First-principles data

C15H10O2 in P-1 (at 2 GPa) was studied in HSE06+D3(BJ), where its theoretical band gap equals 2.33 eV. Within optPBE-vdW, TlNa2PTe4 in I-42m is found to have a formation energy from the elements of -0.37 eV/atom. Heusler AlCu2Ti was studied in DFT-PBEsol, where its cell volume per atom equals 13.2 Å3/atom. Experiment gives it a volume of 13.66 Å³/atom (diffraction). Within DFT-HSE06, NbAlBa2O6 in Fm-3m is found to have an isotropic Poisson ratio (VRH) of 0.253, an aggregate compressional wave velocity V_P of 6.970 km/s, a S-wave velocity of the polycrystalline material of 4.008 km/s and a Debye temperature derived from elastic moduli of 570.3 K. Sn2Hg2Se3Te in R3m was studied in DFT-PBEsol, where its ρ equals 6.822 g cm⁻³, its ⟨d_NN⟩ equals 2.774 Å, its lattice parameter along the a axis equals 4.816 Å, its lattice constant c equals 36.46 Å and its avg. NN distance at the Sn site (4 neighbors) equals 2.773 Å. Within PET-OMat-S (machine-learned potential), CoLaC2 in P41 is found to have a formation energy from the elements of -0.31 eV/atom. Within DFT-r2SCAN, Ni2TiLaGe2 in P-3m1 (+3% biaxial strain in the (0001) plane) is found to have a relative change in the (0001) interplanar spacing of -2.091 %. MgCa3Si6 in Pm was studied in MACE-MPA-0 (machine-learned potential) (remark: doubtful: it relaxed to a cell whose proportions differ from the given one's by over 8%), where its formation energy from the elements equals -0.10 eV/atom. Within HSE06+D3(BJ), W4Te7S in Pm (+1.5% biaxial strain in the (001) plane) is found to have a N(E) within ~0.4 eV of E_F of 0.160 states/eV per atom. FeSc2SrO6 in R-3 was studied in DFT (LDA), where its N(E) within ~0.2 eV of E_F equals 0.591 states/eV per atom, its spin polarization near E_F equals -100 % and its highest spin magnetic moment among all atomic sites equals 1.724 μB. Within PET-OMAD-S (machine-learned potential), TaSi2 in C2/m (-1% uniaxial strain along [001]) is found to have a ΔE vs. the undeformed cell of 1.034 meV per atom and a uniaxial stress σ (positive in tension) of -2.076 GPa. Within DFT-r2SCAN, Ti2Al3Ir3 in R-3m is found to have a cell volume per atom of 14.8 Å3/atom. Within PET-MAD-S 1.6 (machine-learned potential), La3CaTe4 in Cmmm is found to have a cell volume per atom of 33.3 Å3/atom. VNi in Pm-3m was studied in PBEsol+SOC, where its N(E) within ~0.2 eV of E_F equals 1.717 states/eV per atom, its highest spin magnetic moment among all atomic sites equals 0.816 μB and its highest atom-resolved orbital moment m_L in absolute value equals 0.016 μB. TiTa2W8 in C2/m was studied in DFT-PBEsol, where its lowest Γ-point phonon frequency excluding acoustic modes (imaginary reported as negative) equals 106.5 cm⁻¹. Ru3Ni2Sc6 in Immm was studied in SevenNet-l3i5 (machine-learned potential), where its lowest Γ-point phonon frequency excluding acoustic modes (imaginary reported as negative) equals 40.52 cm⁻¹. CuPbSeF in P4/nmm was studied in DD-r2SCANH, where its theoretical E_g^dir equals 1.896 eV. ScAgSe2 in P3m1 was studied in DFT-r2SCAN, where its Debye temperature derived from elastic moduli equals 209.2 K. Co3Sc4 in R-3m was studied in SevenNet-0 (machine-learned potential), where its lowest Γ-point phonon frequency excluding acoustic modes (imaginary reported as negative) equals 63.56 cm⁻¹. PtFeBaP2 in F222 (-4.5% uniaxial strain along [110], other dimensions held) was studied in HSE12, where its N(E) within ~0.4 eV of E_F equals 0.355 states/eV per atom and its highest spin magnetic moment among all atomic sites equals 3.124 μB. Within DFT-r2SCAN, WTa5Al2 in P-4m2 is found to have a cell volume per atom of 17.0 Å3/atom. Within MACE-MPA-0 (machine-learned potential), MgZrCoRh in P-42m is found to have a lowest Γ-point phonon frequency excluding acoustic modes (imaginary reported as negative) of 106.9 cm⁻¹. InRh7 in Fm-3m was studied in v2-sregTM, where its N(E) within ~0.2 eV of E_F equals 1.058 states/eV per atom. Within DFT (LDA), C6H10Cl4N4Sn in P-1 (remark: doubtful: it includes the strain energy of another functional's geometry) is found to have a formation energy from the elements of -0.38 eV/atom. Within PBE0, Al4GeSb2Se in I-42m is found to have a theoretical band gap of 1.97 eV. V6TeSe in P3 was studied in DFT-r2SCAN, where its formation energy from the elements equals -0.23 eV/atom. Al4GaP4As in R3m was studied in DFT-r2SCAN, where its cell volume per atom equals 20.9 Å3/atom. Ta3As2 in P4/m (on the lattice of V3As2) was studied in rSCAN, where its N(E) within ~0.4 eV of E_F equals 0.400 states/eV per atom. Within DFT (LDA), NiCo3Ta2Si4 in P-4m2 (remark: doubtful) is found to have a cell volume per atom of 12.2 Å3/atom. Al4Au2PtPdSr2 in Amm2 was studied in PET-OMat-S (machine-learned potential), where its incompressibility equals 71 GPa. CuFeNb3 in Fmmm was studied in DFT-PBEsol, where its N(E) within ~0.2 eV of E_F equals 1.198 states/eV per atom. Si4AsN3O2 in P1 (P1 order with 54% unlike pairs) was studied in SCAN, where its theoretical band gap equals 3.71 eV.